First-principles data

Crystal; Symmetry; System; Theory; Result; expt.
RbNaMgO₂; -; (001) surface slab, roughly 9 angstroms thick, using the ordered phase's crystallographic axes, outermost rubidium atoms replaced by thallium; GGA-PBEsol; "mean distance to the nearest neighbour 2.133 Å; height between the outermost atoms 8.479 Å; distance from a replaced site to the nearest atom of the rest of the film 2.257 Å"; -
hexagonal CaZnSi; P6₃/mmc, No. 194; -; r²SCAN; "lattice constant a 4.192 Å; lattice constant c 8.299 Å"; -
tetragonal HoMn₂Si₂; I4/mmm, No. 139; -; GGA-PBEsol; "density of states within about 0.4 eV of the Fermi level 1.411 states/eV per atom; spin polarisation near the Fermi level -61.70 %; largest spin moment on one atom 3.681 μB"; -
Zn2NBr; Pna21; -; HSE06; "theoretical widest gap near the Fermi level 3.393 eV; theoretical gap between filled and empty levels 3.393 eV"; band gap 3.28 eV
monoclinic Cu₄HfZrSe₆; Pm, No. 6; -; r2SCAN+D3(BJ); energy of mixing from Cu2HfSe3 and Cu2ZrSe3 in the P21/m structure 0.284 meV/atom; -
orthorhombic CsNa₂H₃; Immm, No. 71; (010) face, thickness t = 9.5 Å; HSEsol; theoretical band gap 3.88 eV; -
La2SeS; P4/mmm; -; GGA-PBEsol; "density of states within about 0.4 eV of the Fermi level 0.526 states/eV per atom; highest zone-centre vibration of the computed cell 234.3 cm⁻¹; energy of mixing from LaS and LaSe in the Fm-3m structure 20.29 meV/atom"; -
hexagonal LaPt₂Zn₃; P6/mmm, No. 191; point defect Ni_Zn, 1 out of 18; HSE06; density of states within about 0.4 eV of the Fermi level 0.351 states/eV per atom; -